formula & space group & case & theory & result & lab value \\
\hline
ordered Mg0.25Zn0.75Te & P-43m, #215 & - & HSE06 & calculated smallest direct gap 2.266 eV; hole mass (harmonic mean over directions) 0.274 m_e; shear modulus (Hill average) 20.42 GPa; Young's modulus (Hill average) 53.13 GPa; elastic constant C11 62.45 GPa; elastic constant C12 35.55 GPa & Mg0.25Zn0.75Te (alloy, F-43m): band gap 2.4 eV (UV-vis-NIR transmittance) \\
HgSbSe2I & C2/m & - & r2SCAN & calculated smallest direct gap 1.441 eV & - \\
ordered AgAlS1.5Te0.5 & C2, #5 & -0.8% uniaxial strain along [001] & PBE0 & calculated smallest direct gap 3.309 eV & - \\
RhBiSe & P213, #198 & - & B3PW91 & calculated smallest direct gap 1.638 eV; median energy of the optical transitions 3.105 eV & - \\
CdS & P3m1, #156 & on the lattice of HgS & HISS+SOC & calculated smallest direct gap 2.516 eV; hole mass (harmonic mean over directions) 0.464 m_e & unstrained CdS (wurtzite, P63mc): band gap 2.41 eV (direct), hole mass 0.8 m_e \\
Bi2Se3O10 & C2/c, #15 & - & r2SCAN & calculated smallest direct gap 4.041 eV & - \\
WO3 & P-421m, #113 & +0.5% biaxial strain in the (110) plane & HSE06 & calculated smallest direct gap 2.438 eV; energy relative to the unstrained cell 0.367 meV/atom; mean in-plane stress, positive in tension 1.215 GPa & unstrained WO3 (P21/c): smallest direct gap 3.5 eV (direct optical gap, photoelectrochemical) \\
BeMg3Te4 & P-4m2, #115 & - & HSE06 & calculated smallest direct gap 3.167 eV & - \\
C2N2Se3 & Pnma, #62 & - & HSE06+D3(BJ) & calculated smallest direct gap 2.962 eV; hole mass (harmonic mean over directions) 1.312 m_e & - \\
BaAsO3 & Fm-3m & - & HSE06 & calculated smallest direct gap 2.759 eV & - \\
AgGaSe2 & Ibam & - & v2-sregTM & calculated smallest direct gap 1.711 eV & AgGaSe2 (I-42d): band gap 1.83 eV \\
C4Si & R3m & -1.2% uniaxial strain along [0001] & HSE06 & calculated smallest direct gap 4.464 eV & - \\
C6H3I3 & C2/c, #15 & - & M06-2X & calculated smallest direct gap 6.164 eV & - \\
InGaO3 & P61, #169 & -2% uniaxial strain along [0001] & HSEsol & calculated smallest direct gap 3.564 eV & unstrained InGaO3 (β-Ga2O3 type, C2/m): band gap 3.3 eV (approximate) \\
CaZrN2 & I-42d, #122 & - & HSE06 & calculated smallest direct gap 3.754 eV & - \\
As3AuO6 & C2/m, #12 & at 2 GPa & HSE06 & calculated smallest direct gap 2.706 eV; median energy of the optical transitions 8.146 eV & - \\
C14H4S12 & P-1 & -2% biaxial strain in the (001) plane & DD-r2SCANH & calculated smallest direct gap 2.643 eV & - \\
Al6Te2Se3S & P3m1, #156 & - & HSE06+D3 & calculated smallest direct gap 2.267 eV; hole mass (harmonic mean over directions) 0.320 m_e & - \\
MoSe2 & P-6m2, #187 & at 2 GPa & LDA (VWN) & calculated smallest direct gap 1.441 eV & MoSe2 (P63/mmc) at ambient pressure: smallest direct gap 1.57 eV (300 K, A exciton transition energy, exciton binding not added) \\
ordered Mo0.5W0.5S1.5Se0.5 & R3m, #160 & - & rev-vdW-DF2 & calculated smallest direct gap 1.604 eV & - \\
CsSrCaO6Cl & R3, #146 & - & SCAN & calculated smallest direct gap 2.162 eV & - \\
ZnAl2O4 spinel & Fd-3m, #227 & +1.2% biaxial strain in the (111) plane & evGW0@PBEsol & calculated smallest direct gap 6.620 eV & - \\
Al2Si2O7 & P21/m, #11 & - & r2SCAN & calculated smallest direct gap 5.294 eV & - \\
Cs2TlRhF6 & Fm-3m, #225 & - & HSE06 & calculated smallest direct gap 4.380 eV; median energy of the optical transitions 11.87 eV & - \\
ZrSn2SSe5 & P3m1, #156 & - & B3PW91 & calculated smallest direct gap 2.012 eV & - \\
CsNa2TaTeSe3 & Cm, #8 & - & B3LYP & calculated smallest direct gap 2.928 eV & - \\
C6F8O4 & P-1, #2 & at 3 GPa & HSE06+D3 & calculated smallest direct gap 4.616 eV & - \\
Ca2Sc2O5 & P4/mmm, #123 & - & r2SCAN+rVV10 & calculated smallest direct gap 2.734 eV & - \\
Ga4AlInN6 & Cmmm, #65 & +1.6% uniaxial strain along [001], other dimensions held & evGW0@r2SCAN & calculated smallest direct gap 2.463 eV & - \\
Ga2AlB2N5 & R3m & at 3 GPa & HSE06 & calculated smallest direct gap 4.718 eV & - \\
SrMoS4 & I41/amd & - & HSE06 & calculated smallest direct gap 1.886 eV; hole mass (harmonic mean over directions) 1.910 m_e & - \\
RbLiCuAs & P21/m, #11 & +3% biaxial strain in the (001) plane & HSE06 & calculated smallest direct gap 1.597 eV; energy relative to the unstrained cell 6.943 meV/atom; mean in-plane stress, positive in tension 1.317 GPa & - \\